Simulation summary

[hybrid DFT (HSE06)] monoclinic AsKSe2 [Cc, #9]: volume = 34 Å³/atom; vs measured: AsKSe2 (P1): volume 30.79 Å³/atom (diffraction)